At the DFT-PBEsol level, TiSi [Cmmm] shows a volume of 14.1 Å³/atom. At the PET-OMat-S (machine-learned potential) level, Ti3Co3GeSi2 [P-6] (+1.2% uniaxial strain along [1-100]) shows a volume of 13.3 Å³/atom. At the PET-MAD-S 1.6 (machine-learned potential) level, GeBiGaS4 [I-4m2] shows a volume of 21.9 Å³/atom. At the DFT-PBE level, HgSiN2 [P3m1] (under an applied pressure of 7.5 GPa) shows a volume of 12.1 Å³/atom. According to DFT-PBEsol, Co2Rh [I4/mcm] has a volume of 12.7 Å³/atom. According to SCAN, TiAu4 [I4/m] has a volume of 16.5 Å³/atom. According to vdW-DF-cx, In2B3N5 [Fmm2] (under an applied pressure of 0.5 GPa) has a volume of 11.2 Å³/atom. According to PET-MAD-S 1.6+D3(BJ) (machine-learned potential), InGaO3 [R3c] has a volume of 10.9 Å³/atom. Experiment gives InGaO3 (P63/mmc) a volume of 11.42 Å³/atom (diffraction). According to PBE+U, BaSr2Cr3O9 [P1] has a volume of 13.0 Å³/atom. At the MACE-MPA-0 (machine-learned potential) level, GeZr2O6 [P-3m1] shows a volume of 10.7 Å³/atom. At the DFT-PBEsol level, RbAgCl2 [P-3m1] shows a volume of 26.2 Å³/atom. At the DFT (r2SCAN) level, ordered PdSi0.25Ge0.75 [Pm] shows a volume of 15.8 Å³/atom.